Simulation summary

Within DFT (r2SCAN), cubic PtGe$_2$ (platinum digermanide) (space group No. 225) is found to have an average volume per atom of 18 Å^3/atom. Experimentally, PtGe2 (Pnnm) has a volume of 17.39 Å³/atom (diffraction).

Within r2SCAN+rVV10, orthorhombic lanthanum nitride (La$_3$N$_2$) (space group No. 70) is found to have an average volume per atom of 22 Å^3/atom.

Within DFT (r2SCAN), ZnTi2N3 (space group R3m) is found to have an average volume per atom of 10 Å^3/atom.

monoclinic In$_7$As$_5$Te$_3$ (space group No. 8) was studied in r2SCAN+rVV10, where its average volume per atom equals 30 Å^3/atom.

Within DFT (r2SCAN), cubic yttrium bismuth oxide (Y$_3$BiO$_3$) (space group No. 223) is found to have an average volume per atom of 19 Å^3/atom.

tetragonal LiGaAl$_2$As$_2$Se$_2$ (space group No. 115) was studied in r2SCAN+rVV10, where its average volume per atom equals 23 Å^3/atom.

Within r2SCAN+rVV10, monoclinic barium palladium hydride (Ba$_2$PdH$_4$) (space group No. 11) is found to have an average volume per atom of 17 Å^3/atom.

Pb2Rh2O7 (space group Fd-3m) was studied in DFT (r2SCAN), where its average volume per atom equals 12 Å^3/atom.

Within DFT (r2SCAN), tetragonal intermetallic LaAgPb$_2$ (space group No. 123) is found to have an average volume per atom of 28 Å^3/atom.

Within hybrid DFT (HSE06), monoclinic Cu$_2$Ga$_2$GeSiS$_8$ (space group No. 5) is found to have an average volume per atom of 20 Å^3/atom.

Within HSEsol, triclinic Ba$_{24}$Mo$_8$O$_{47}$S (space group No. 1) is found to have an average volume per atom of 16 Å^3/atom.

Within DFT (r2SCAN), triclinic LiSc$_{12}$(NH)(NH$_2$)$_5$F$_{30}$ (space group No. 1) is found to have an average volume per atom of 12 Å^3/atom.

Within r2SCAN+rVV10, orthorhombic TlSbO$_2$ (space group No. 57) is found to have an average volume per atom of 21 Å^3/atom.

Within DFT (r2SCAN), tetragonal lanthanum iron oxide (La$_2$FeO$_4$) (space group No. 139) is found to have an average volume per atom of 15 Å^3/atom.

In14Ge6TeS28 (space group P-1) was studied in DFT (r2SCAN), where its average volume per atom equals 23 Å^3/atom.

SbS2 (space group C2/m) was studied in r2SCAN+rVV10, where its average volume per atom equals 23 Å^3/atom.

Y6Al2N (space group Fm-3m) was studied in DFT (r2SCAN), where its average volume per atom equals 25 Å^3/atom.

Within DFT (r2SCAN), monoclinic vanadium silicide (V$_{17}$Si$_{40}$) (space group No. 5) is found to have an average volume per atom of 13 Å^3/atom.

monoclinic strontium bismuth aluminum oxide (Sr$_2$BiAlO$_6$) (space group No. 14) was studied in DFT (r2SCAN), where its average volume per atom equals 13 Å^3/atom.

monoclinic K$_2$ZnHfSeS$_3$ (space group No. 8) was studied in DFT (r2SCAN), where its average volume per atom equals 24 Å^3/atom.

Within DFT (r2SCAN), rhombohedral intermetallic La$_2$Ir$_5$Ga$_2$ (space group No. 166) is found to have an average volume per atom of 18 Å^3/atom.

rhombohedral intermetallic TcPt$_3$ (space group No. 166) was studied in DFT (r2SCAN), where its average volume per atom equals 15 Å^3/atom.

Within HSEsol, Mg3Cd4Zn8SnSe16 (space group Pm) is found to have an average volume per atom of 25 Å^3/atom.

Within hybrid DFT (HSE06), TlDyO2 (space group R-3m) is found to have an average volume per atom of 17 Å^3/atom.

Within BEEF-vdW, PmAlO3 (space group Pnma) is found to have an average volume per atom of 11 Å^3/atom.

Within DFT (r2SCAN), orthorhombic Tl$_2$Si$_2$Se$_5$ (space group No. 63) is found to have an average volume per atom of 31 Å^3/atom.

InSe2 (space group C2/m) was studied in r2SCAN+rVV10, where its average volume per atom equals 26 Å^3/atom.

monoclinic Sr$_{24}$AgSi$_7$O$_8$ (space group No. 6) was studied in r2SCAN+rVV10, where its average volume per atom equals 25 Å^3/atom.

rhombohedral intermetallic Rh$_4$Pd$_2$Pt (space group No. 166) was studied in DFT (r2SCAN), where its average volume per atom equals 14 Å^3/atom.

Within DFT (r2SCAN), rhombohedral niobium nickel silicide (Nb$_2$Ni$_3$Si) (space group No. 166) is found to have an average volume per atom of 13 Å^3/atom.

Within DFT (r2SCAN), monoclinic ordered AlAs$_{0.25}$P$_{0.75}$ (space group No. 10) is found to have an average volume per atom of 21 Å^3/atom.

monoclinic rhodium iridium sulfide (RhIr$_2$S$_4$) (space group No. 12) was studied in DFT (r2SCAN), where its average volume per atom equals 16 Å^3/atom.